Calculated properties

At the GFN1-xTB (tight binding) level, rutile titania in P42/mnm, tetragonal (ε_[001] = -2%, uniaxial) (remark: without LO-TO splitting) shows a highest zone-center phonon frequency of 666 cm⁻¹. Measurements on unstrained TiO2 (rutile, P42/mnm) find a highest zone-centre phonon of 826 cm⁻¹ (B2g, highest Raman-active mode). According to PBEsol, Mo1 Ni1 Ru2 in P2/m, monoclinic has a mean distance from the Mo site to its 14 nearest neighbours of 2.778 Å. According to r²SCAN, Pt1 Si4 Ti3 in Pm, monoclinic (ε_[001] = -1.5%, uniaxial) has a volume of 14.7 Å³ per atom. According to r²SCAN, Ta2NbMoP4 in P3m1 has a volume of 15.5 Å³ per atom. At the LDA level, cobalt metal in Fm-3m, cubic shows a density of states within about 0.2 eV of the Fermi level of 1.228 states/eV per atom, a mean Fermi velocity of 3.520 10⁵ m/s, a spin polarisation near the Fermi level of -63.40 % and a largest spin moment on one atom of 1.572 μB. In the lab, Co (cubic close-packed (fcc), nanocrystalline, Fm-3m) shows an ordered moment of 1.8 μB (film, 21.6 nm, for Co, 300 K, SQUID magnetometry). At the MACE-MPA-0 (machine-learned potential) level, Mg1 O2 Zn1 in P-6m2, hexagonal shows a bulk modulus of 140 GPa. At the SevenNet-0 (machine-learned potential) level, magnesium hafnate in P4mm, tetragonal shows a formation energy of -2.89 eV per atom. At the PBE level, Fe3SSe2 in P63/mmc (remark: doubtful) shows a density of 5.604 g/cm³, a mean distance to the nearest neighbour of 2.161 Å, a lattice constant a of 3.653 Å, a lattice constant c of 18.34 Å and a mean distance from the Fe site to its first shell of neighbours of 2.203 Å. At the rev-vdW-DF2 level, carbon in R-3m, rhombohedral (-2% (0001) biaxial strain) (remark: without LO-TO splitting) shows a highest zone-center phonon frequency of 1682 cm⁻¹. When unstrained C (diamond, Fd-3m) is measured, the highest zone-centre phonon is 1332 cm⁻¹ (single crystal, T2g, Raman). According to WC, vacancy-ordered double perovskite cesium hexabromoplatinate(IV) has a volume of 31.3 Å³ per atom. At the PBE level, As2 Ga2 In1 Sb1 in Cm, monoclinic shows a density of 5.260 g/cm³, a mean distance to the nearest neighbour of 2.553 Å, a lattice constant a of 14.14 Å, a lattice constant b of 4.277 Å, a lattice constant c of 6.065 Å and a β of the conventional cell of 115.1 °. At the PBEsol level, D022 VNi3 shows a lattice constant a of 3.479 Å, a lattice constant c of 7.113 Å, a density of 8.758 g/cm³ and a mean distance to the nearest neighbour of 2.460 Å. When it is measured, a = 3.55 Å (TiAl3 type (DO22)).